Simulation summary

r2SCAN run on Ga5AlAs5Sb (Pm, no. 6) finished: unit-cell edge length a = 7.038 angstrom, b-axis lattice constant = 4.066 angstrom, c lattice constant = 9.953 angstrom
DD-r2SCANH run on wurtzite InP finished: computed largest spacing between adjacent energy levels near the Fermi level = 1.649 eV, computed HOMO-LUMO gap = 1.649 eV; vs experiment: InP (P63mc): band gap 1.42 eV (nanostructure, 300 K, photoluminescence)
r2SCAN+SOC run on TaPd3 (Pmmn, no. 59), (100) surface plane, d_slab = 6.8 Å finished: vacuum work function = 4.78 eV
r2SCAN run on KCu2NbSe4 (Pm, no. 6), antimony-on-selenium substitution (Sb_{Se}) (next to 1 Cu and 1 Nb), 1 out of 16 finished: ΔE_sub = 2.40 eV
HSE06 run on V3C2 (P4/mbm, no. 127) finished: bulk modulus B_0 = 325 GPa
SOGGA11 run on Mg6LaCu2 (P4/mmm, no. 123) finished: average DOS within approximately ±0.4 eV of the Fermi level = 0.582 states/eV per atom
PBEsol run on W4Co8NiPt3 (I4/mmm, no. 139) finished: volume per atom = 12.2 Å³/atom
r2SCAN run on Sc4Ir3Ni (I4/mmm, no. 139) finished: unit-cell edge length a = 4.482 angstrom, c lattice constant = 13.03 angstrom
PBEsol run on InGaAl2P2SbAs (Cm, no. 8) finished: VRH shear modulus G = 32.58 GPa, Young's modulus (Voigt–Reuss–Hill average) = 83.85 GPa, maximum phonon frequency at Γ (simulation cell) = 391.2 1/cm, ΔH_mix relative to InGaAl2P2Sb2 (Cm) and InGaAl2P2As2 (Cm) = 17.23 meV/atom, ν_VRH = 0.287, H_V (empirical estimate) = 4.919 GPa
r2SCAN run on Sr2Ag2In (C2/c, no. 15), (100) surface plane, d_slab = 5.1 Å finished: average DOS within approximately ±0.2 eV of the Fermi level = 0.672 states/eV per atom
PET-OMat-S (machine-learned potential) run on SrNi2Si (Pmmn, no. 59), (100) surface plane, d_slab = 4.0 Å finished: γ_surf = 1.16 J/m^2
r2SCAN run on TiSn3S6Se2 (C2, no. 5), tellurium-on-selenium substitution (Te_{Se}), 1 out of 4 finished: ΔE_sub = 0.63 eV